Computed values

Formula; Symmetry; System; Theory; Remark; Result; observed
MgZn3O4; Pm-3m; -; HSE06; -; calculated electronic band gap 3.05 eV; Mg0.25Zn0.75O (alloy, wurtzite, P63mc): band gap = 3.8 eV (film, 300 K, optical absorption)
orthorhombic barium iron nitride BaFeN2; #64; -; HSE06; -; calculated smallest direct gap 1.75 eV; -
monoclinic FeCoRhSbAs4; #9; -; r2SCAN+rVV10; -; magnetic energy difference ΔE = E_other − E_FM (lowest-energy other order) -63 meV per magnetic atom; -
4H-BaMnO2; -; -; r2SCAN+U; -; calculated electronic band gap 1.82 eV; -
Sc3RhB2; Pmmm; -; r2SCAN; -; ΔH_f -0.76 eV per atom; -
orthorhombic strontium thorium hydride Sr2Th4H13; #47; -; r2SCAN; -; mean atomic volume 13.4 Å³ per atom; -
InGaGe2Te; Imma; (103) surface; r2SCAN+rVV10; -; work function φ 4.46 eV; -
NiPd6B; R-3; -; r2SCAN; -; mean atomic volume 13.8 Å³ per atom; -
CoAs; Pnma; -; r2SCAN+rVV10; -; mean atomic volume 13.1 Å³ per atom; volume = 13.52 Å³/atom (diffraction)
tetragonal calcium lanthanum iron silicide Ca3LaFe4Si4; #99; -; r2SCAN; -; "mass density 4.19 g cm⁻³; energy relative to competing phases 82 meV per atom; atomisation energy per atom 4.35 eV per atom; electronic DOS g(E_F) 0.47 per eV per atom"; -
PbO2; P42/nmc; -; r2SCAN; -; magnetic moment per atom 0.00 μB per atom; -
monoclinic NiFe3O5F; #5; -; r2SCAN+U; -; "shear elastic modulus 77 GPa; modulus of elasticity 204 GPa"; -
rhombohedral CaBe4SiP2; #166; (0001) surface; r2SCAN; -; surface energy σ 0.64 J/m²; -
Ba4MnFeTa2O12; P42/mmc; -; r2SCAN; -; mean atomic volume 13.4 Å³ per atom; -
tetragonal Sr2ScO3Cl; #113; -; r2SCAN+rVV10; -; "mass density 4.34 g cm⁻³; energy relative to competing phases -27 meV per atom; atomisation energy per atom 5.96 eV per atom"; -
B4C; Cc; -; r2SCAN; -; bulk modulus B 246 GPa; B4C (rhombohedral boron carbide, R-3m): bulk modulus = 243 GPa (single crystal, single-crystal synchrotron XRD in diamond anvil cell to 74 GPa)
triclinic iridium zinc antimonide IrZn2Sb; #2; -; r2SCAN+rVV10; -; mean atomic volume 17.2 Å³ per atom; -
orthorhombic magnesium niobium nitride Mg2NbN3; #40; -; r2SCAN; -; magnetic moment per atom 0.00 μB per atom; -
trigonal Te2S3; #154; -; r2SCAN; -; ΔH_f 0.04 eV per atom; -
cubic beryllium aluminum oxide BeAl2O4; #227; (310) surface; r2SCAN; may be polar; surface energy σ 2.07 J/m²; -
trigonal strontium calcium ruthenium hydride Sr5CaRu3H18; #156; -; r2SCAN; -; magnetic moment per atom 0.00 μB per atom; -
MnV4Te4; Cm; -; r2SCAN+rVV10; -; ΔH_f -0.52 eV per atom; -
FeSe2; P-3m1; -; r2SCAN+rVV10; -; "maximum local moment m_max 2.67 μB; magnetic polarization J 0.00 T; modulus of the electron spin polarization P(E_F) 0.00 %; magnetic energy difference ΔE = E_other − E_FM (lowest-energy other order) -15 meV per magnetic atom"; -
rhombohedral gadolinium indium oxide GdInO2; #166; -; r2SCAN; -; ΔH_f -2.39 eV per atom; -